compound & symmetry & functional & energy of formation [eV per atom] & measured \\
\hline
Cu4AuZn4 & I4/mmm & r2SCAN & -0.09 & - \\
monoclinic Ba6Po5Se & C2/m & r²SCAN+rVV10 & -1.94 & - \\
hexagonal RbU(SO4)2 & P63/mmc & r²SCAN+U & -2.22 & - \\
Au3Zn5 & C2/m & r2SCAN & -0.18 & - \\
orthorhombic Y4As3P & Cmmm & r2SCAN & -1.83 & - \\
B20 nickel monosilicide & P213 & r2SCAN & -0.37 & NiSi (Pnma): formation enthalpy -89.6 kJ/mol, or -0.464 eV/atom (298 K) \\
tetragonal Ti5FeNi4 & P4/mmm & r2SCAN & -0.32 & - \\
orthorhombic NpO2(CO3) & Imm2 & r²SCAN+rVV10 & -2.35 & - \\
SiS2 & P21/c & r²SCAN+rVV10 & -0.75 & SiS2 (Ibam): formation enthalpy -250 kJ/mol (298 K, thermochemical tables) \\
tetragonal Sn4TeSe4 & I4/m & r²SCAN+rVV10 & -0.36 & - \\
orthorhombic NaAg2F3 & Pmmn & r2SCAN & -1.75 & - \\
monoclinic Ni3Pd7 & C2/m & r2SCAN & 0.01 & - \\
Cs3Y2I9 & P63/mmc & r²SCAN+rVV10 & -1.73 & - \\
monoclinic HfZrTi2N4 & P2/m & r2SCAN & -1.89 & - \\
Ca2MgZn4Ge3 & P-4m2 & r2SCAN & -0.39 & - \\
cubic Ra2ZnPuO6 & Fm-3m & r2SCAN & -2.68 & - \\
monoclinic VP2O7 & P21/c & r²SCAN+U & -2.46 & - \\
tetragonal FeBe12 & I4/mmm & r2SCAN & -0.01 & - \\
Cs2CeSc2S6 & C2/m & r²SCAN+rVV10 & -2.04 & - \\
monoclinic Mn3Ga4 & C2/m & r2SCAN & -0.15 & - \\
tetragonal CaAl2Se4 & I422 & r²SCAN+rVV10 & -1.37 & - \\
tetragonal Rh4AuZnGa2 & P4/mmm & r2SCAN & -0.43 & - \\
tetragonal Y2Co3NiP4 & P-4m2 & r2SCAN & -1.03 & - \\
monoclinic La2YNpO8 & P2/m & r2SCAN & -3.40 & - \\